Simulation summary

Task: estimate the r2SCAN shifted to the HSE06 gap + spin-orbit coupling result for FrYTe<sub>2</sub> (francium yttrium telluride) (space group R-3m, no. 166).
Answer: theoretical optical absorption onset relative to E<sub>g</sub> 0.74 eV, optical absorption edge at 10 μm⁻¹ (direct transitions only) 2.60 eV, 589 nm absorption coefficient due to k-conserving transitions 0.00 per μm and ideal PCE at 0.5 μm absorber thickness (direct transitions only) 10.2 %

Task: estimate the DFT-r2SCAN result for LaCeO<sub>2</sub>S (space group P3m1, no. 156).
Answer: electron band mass 3.00 m_e

Q: What does r2SCAN+U+rVV10 give for CsLiFeCl<sub>4</sub> (cesium lithium iron chloride) (space group P-1, no. 2)?
A: The E<sub>f</sub> is -1.8 eV atom⁻¹.

Q: What does DFT-r2SCAN give for La<sub>2</sub>MnIr<sub>3</sub>Sb<sub>4</sub> (lanthanum manganese iridium antimonide) (space group P-4m2, no. 115)?
A: The local magnetic moment on Mn is 3.94 μ_B.

Q: What does DFT-r2SCAN give for YHfRh<sub>2</sub> intermetallic (space group P4/mmm, no. 123)?
A: The DOS(E<sub>F</sub>) (with SOC) is 0.64 per eV per atom and the binding energy per atom relative to free atoms (SOC included) is 5.99 eV atom⁻¹.

Task: estimate the r2SCAN+U result for Ni<sub>3</sub>PoO<sub>6</sub> (space group R3, no. 146).
Answer: energy above the convex hull 34 meV/atom, crystal density 7.30 g/cm3 and formation energy with SOC -1.000 eV atom⁻¹

Task: estimate the DFT-r2SCAN result for Y<sub>2</sub>Rh<sub>2</sub>ZnAl intermetallic (space group Ibam, no. 72).
Answer: single-crystal elastic constant C11 127 GPa, single-crystal elastic constant C12 88.1 GPa, single-crystal elastic constant C13 88.4 GPa, single-crystal elastic constant C22 130 GPa, single-crystal elastic constant C23 86.0 GPa and single-crystal elastic constant C33 127 GPa

Q: What does DFT-r2SCAN give for ThV<sub>2</sub>O<sub>7</sub>·2H<sub>2</sub>O (space group P-1, no. 2)?
A: The energy above the convex hull is 0.0 meV/atom, the crystal binding energy relative to isolated atoms is 5.44 eV atom⁻¹, the crystal density is 4.22 g/cm3 and the formation energy with SOC is -2.305 eV atom⁻¹.

Task: estimate the DFT-r2SCAN result for Ca<sub>5</sub>AuGa<sub>2</sub> intermetallic (space group I4/mcm, no. 140).
Answer: single-crystal elastic constant C11 39.9 GPa, single-crystal elastic constant C12 38.2 GPa, single-crystal elastic constant C13 32.5 GPa, single-crystal elastic constant C33 38.5 GPa, single-crystal elastic constant C44 14.4 GPa and single-crystal elastic constant C66 23.5 GPa

Q: What does DFT-r2SCAN give for LaCu<sub>2</sub>Au<sub>10</sub> intermetallic (space group Fmmm, no. 69)?
A: The Drude plasma frequency is 4.48 eV, the root-mean-square Fermi velocity is 6.72 ×10⁵ m/s, the interconnect figure of merit ρλ is 17.6 ×10⁻¹⁶ Ω m², the plasma frequency along the direction where it is lowest is 4.00 eV, the maximum plasma frequency is 4.92 eV and the figure of merit ρλ along the optimal transport axis is 15.4 ×10⁻¹⁶ Ω m².

Task: estimate the DFT-r2SCAN result for LiCdBO<sub>3</sub> (space group P-1, no. 2).
Answer: electron band mass 0.49 m_e

Q: What does DFT-r2SCAN give for LiAmSe<sub>2</sub> (lithium americium selenide) (space group R-3m, no. 166)?
A: The ρλ product along the least favorable axis is 49.1 ×10⁻¹⁶ Ω m² and the spin polarization P of the electric current is 100 %.

Q: What does DFT-r2SCAN give for ScPS (space group P4/nmm)?
A: The V<sub>zz</sub>(S) is -2.04 ×10²¹ V/m², the S-site field-gradient asymmetry parameter is 0.00, the unsigned quadrupole coupling constant (QCC) of S is 3.43 MHz and the frequency of the uppermost S NQR line is 1.71 MHz.

Task: estimate the r2SCAN+U shifted to the HSE06 gap result for Mn<sub>3</sub>OF<sub>8</sub> (space group Cc, no. 9).
Answer: refractive index n (λ → ∞) 1.92, ion-clamped dielectric constant 3.70, refractive index at a wavelength of 589 nm 2.11, double refraction at long wavelengths 0.138, refractive-index anisotropy at 589 nm 0.159 and optical absorption edge at 1 μm⁻¹ (direct transitions only) 2.54 eV

Task: estimate the r2SCAN+U result for Na<sub>3</sub>Sr<sub>2</sub>UO<sub>6</sub> (sodium strontium uranium oxide) (space group C2/m, no. 12).
Answer: conduction-band density-of-states effective mass 4.5 m_e, N<sub>c</sub> at 300 K 2.4e+20 per cm³, energy of the next same-spin conduction band above the lowest conduction band 0.10 eV, separation between E<sub>c</sub>↑ and E<sub>c</sub>↓ 0.23 eV, valence-band density-of-states effective mass 23 m_e and 300 K effective density of valence-band states N<sub>V</sub> 2.7e+21 per cm³

Task: estimate the DFT-r2SCAN result for LaAu<sub>6</sub>Si<sub>2</sub> (lanthanum gold silicide) (space group P4/mmm, no. 123).
Answer: distance between nearest silicon atoms 2.42 angstrom, distance between the nearest gold and silicon atoms 2.51 angstrom, distance between nearest gold atoms 2.92 angstrom and distance between the nearest lanthanum and gold atoms 3.25 angstrom

Q: What does DFT-r2SCAN give for Sr3Ca2Al5Sn (space group P-6m2)?
A: The bulk modulus is 40 GPa.

Q: What does DFT-r2SCAN give for Pd<sub>2</sub>ZrAl intermetallic (space group P4/mmm, no. 123)?
A: The DOS(E<sub>F</sub>) is 0.48 per eV per atom.

Q: What does DFT-HSE06 give for SrCd<sub>4</sub>O<sub>5</sub> (strontium cadmium oxide) (space group I4/m, no. 87)?
A: The theoretical direct band gap is 2.27 eV and the theoretical SOC-corrected band gap is 1.64 eV.

Task: estimate the DFT-HSE06 result for C<sub>30</sub>H<sub>24</sub>CuN<sub>6</sub>O<sub>10</sub>S<sub>2</sub> (space group P-1, no. 2).
Answer: theoretical bandgap 2.1 eV

Q: What does DFT-r2SCAN give for TiNb<sub>10</sub> intermetallic (space group C2/m, no. 12)?
A: The ε<sub>2</sub>^inter(3 eV) is 18 and the ε<sub>2</sub>^inter(5 eV) is 18.

Task: estimate the DFT-r2SCAN result for Ta<sub>3</sub>Mo<sub>8</sub> intermetallic (space group C2/m, no. 12).
Answer: reflectivity (450 nm) 58 %, reflectivity (550 nm) 57 %, reflectivity (633 nm) 60 % and reflectivity (650 nm) 61 %

Q: What does r2SCAN+rVV10 give for Ba<sub>6</sub>BiP<sub>2</sub>I<sub>3</sub> (space group C2/m, no. 12)?
A: The distance between the nearest barium and phosphorus atoms is 3.19 angstrom, the distance between the nearest barium and bismuth atoms is 3.39 angstrom and the distance between the nearest barium and iodine atoms is 3.60 angstrom.

Q: What does DFT-r2SCAN give for Zr<sub>2</sub>Nb<sub>2</sub>Pt intermetallic (space group I4/mmm, no. 139)?
A: The real part of the dielectric function at 633 nm is -9.5 and the ε<sub>2</sub> at 633 nm is 30.

Q: What does DFT-r2SCAN give for SrAu<sub>2</sub>Ge<sub>2</sub> (strontium gold germanide) (space group P4/nmm, no. 129)?
A: The V<sub>zz</sub>(Sr) is 1.62 ×10²¹ V/m², the Sr-site field-gradient asymmetry parameter is 0.00, the unsigned quadrupole coupling constant (QCC) of Sr is 11.9 MHz and the frequency of the uppermost Sr NQR line is 1.99 MHz.

Q: What does DFT-r2SCAN give for Sr<sub>2</sub>Cu<sub>3</sub>Ge (strontium copper germanide) (space group Fmmm, no. 69)?
A: The Drude plasma frequency is 3.31 eV, the root-mean-square Fermi velocity is 4.65 ×10⁵ m/s, the interconnect figure of merit ρλ is 24.0 ×10⁻¹⁶ Ω m², the plasma frequency along the direction where it is lowest is 1.11 eV, the maximum plasma frequency is 4.11 eV and the figure of merit ρλ along the optimal transport axis is 15.4 ×10⁻¹⁶ Ω m².

Task: estimate the DFT-r2SCAN result for Hf3Mn2Fe (space group P4/mmm).
Answer: size of the spin moment per manganese atom with spin-orbit interaction included 2.96 μ_B and size of the spin moment per iron atom with spin-orbit interaction included 1.28 μ_B

Q: What does DFT-r2SCAN give for Sc<sub>8</sub>As<sub>4</sub>Se<sub>3</sub> (space group C2/m, no. 12)?
A: The DOS(E<sub>F</sub>) is 0.48 per eV per atom.

Q: What does DFT-r2SCAN give for Ca<sub>2</sub>PdAu<sub>3</sub>Al<sub>4</sub> intermetallic (space group P-4m2, no. 115)?
A: The theoretical bandgap is 0.0 eV.

Q: What does DFT-r2SCAN give for PuB<sub>2</sub> (plutonium boride) (space group P6/mmm, no. 191)?
A: The mean atomic volume is 12 Å3/atom.
In the lab, it shows a volume of 11.38 Å³/atom (diffraction).

Task: estimate the r2SCAN+rVV10 result for GeS2 (space group P42/nmc).
Answer: conduction-band density-of-states effective mass 0.25 m_e, N<sub>c</sub> at 300 K 3.1e+18 per cm³, CB1–CB2 separation 0.57 eV, effective mass (holes) 1.1 m_e, valence-band density-of-states effective mass 6.5 m_e and 300 K effective density of valence-band states N<sub>V</sub> 4.1e+20 per cm³

Q: What does DFT-r2SCAN give for Ca<sub>6</sub>N<sub>3</sub>H<sub>2</sub>I (space group P-3m1, no. 164)?
A: The theoretical direct band gap is 2.52 eV and the theoretical SOC-corrected band gap is 2.04 eV.